Calculated properties

With PET-OMAD-S (machine-learned potential), we obtain for antifluorite magnesium germanide (space group Fm-3m) a volume of 21 Å³/atom.
With AM05, we obtain for a (110)-oriented surface of NiVSi (space group F-43m) (5.7 Å slab) a work function of 4.4 eV.
With RPBE, we obtain for a (001)-oriented surface of rutile hafnium oxide (space group P42/mnm) (11.2 Å slab) an ionization potential of 5.1 eV.
With PBEsol, we obtain for Co4ZrSc (space group F-43m) a density of states within about 0.4 eV of the Fermi level of 1.227 states/eV per atom.
With PBEsol, we obtain for the (11-20) surface of La2Ni2I (space group P-6m2) (4.1 Å film) (remark: doubtful) a density of states within about 0.2 eV of the Fermi level of 0.529 states/eV per atom.
Experiment gives CuO (C2/c) a volume of 9.85 Å³/atom (diffraction). Calculations on cupric oxide (CuO) (space group P42/mmc) with PBE yield a volume of 11 Å³/atom.
With PBE, we obtain for a (11-20)-oriented surface of aluminum diboride (AlB2) (space group P6/mmm) (9.0 Å slab) (remark: doubtful: it includes the strain energy of another functional's geometry) a surface energy of 2.3 J/m2.
With PBE+D3(BJ), we obtain for oxygen on the nitrogen site (site 3 of 4) in α-silicon nitride (sublattice concentration 1/16) (remark: doubtful: it includes the strain energy of another functional's geometry) a substitution energy of 1.0 eV.
Calculations on a (11-20)-oriented surface of CuPt-ordered InP0.5As0.5 (6.3 Å slab) with PBE+D4 yield an ionization potential of 5.0 eV.
Calculations on a (0001)-oriented surface of α-quartz germanium dioxide (space group P3221) (7.5 Å slab) with LDA yield a surface energy of 1.0 J/m2.
Measurements on bulk SiC (4H, P63mc) find a band gap of 3.26 eV (below 5 K). Calculations on a (10-10)-oriented surface of 4H-silicon carbide (H-passivated thin film, t = 10.7 Å) with PBE0@PBE yield a calculated band gap of 4.2 eV.
With MACE-MPA-0 (machine-learned potential), we obtain for a (001)-oriented surface of Al2PtCo (space group P21) (9.4 Å slab) a surface energy of 2.1 J/m2.
With PBE, we obtain for SnNiCuAg (space group F-43m) an elastic constant C44 of 58.76 GPa.
With MACE-MPA-0 (machine-learned potential), we obtain for Li4Ag2InBi (space group R3m) a bulk modulus of 35 GPa.
Calculations on N substituting for O (site 3 of 8) in SiO2 (space group C2) (12.5% N) with PBE yield a net spin moment of the cell of 1 μB.
Calculations on a neutral potassium-site vacancy (4-fold site) in TaK3O8 (space group I-42m) (cell size N_atoms = 24) with r²SCAN yield a mean outward shift of the defect site's first shell of neighbours of 0.018 Å and a largest shift of a host atom of 0.105 Å.
With PBEsol, we obtain for GaAlIn2S3Se (space group Pm) a mean electronic relative permittivity of 10.32 and a long-wavelength refractive index (mean over directions) of 3.212.
With PBE, we obtain for a neutral Se vacancy (site 5 of 5) in Nb2Mo2Se5Te3 (space group Pm) (24-atom cell) (remark: doubtful: the average over energy may be far from the value at the Fermi level itself, and can even change the other way) a density of states within about 0.4 eV of the Fermi level of 0.324 states/eV per atom.
Calculations on a neutral zinc-site vacancy (site 2 of 4) in Zn2MgO3 (space group P3m1) (36-site supercell, all Δμ = 0 relative to the elemental phases) with SevenNet-0 (machine-learned potential) yield a formation energy of 5.3 eV.
Calculations on ordered WSe1.25Te0.75 (space group Cm) with PBE+D3(BJ) yield a lattice constant a of 27.11 Å, a lattice constant b of 3.361 Å and a lattice constant c of 5.800 Å.
With PBE, we obtain for neutral antisite zirconium on the hafnium sublattice (site 1 of 2) in ordered Hf0.75Zr0.25O2 (space group Pmm2) (cell size N_atoms = 24) a calculated widest gap near the Fermi level of 4.341 eV and a calculated gap between filled and empty levels of 4.341 eV.
Calculations on cadmium on the indium site (next to 1 In and 3 Te) in GaIn3Te2Se2 (space group P3m1) (sublattice concentration 1/12) with LDA yield a calculated gap between filled and empty levels of 0.000 eV.
Calculations on a (110)-oriented surface of IrCoHfSi2 (space group Cmme) (4.8 Å slab) with PBEsol yield a mean distance to the nearest neighbour of 2.341 Å, a distance between the film's outermost nuclei of 3.887 Å and a shortest distance between two atoms of 2.229 Å.
Calculations on a (11-20)-oriented surface of bismuth ferrite (BiFeO3) (space group R3c) (8.2 Å slab) with PBEsol (remark: not the ground state) yield a magnetic moment of 0.7 μB/atom.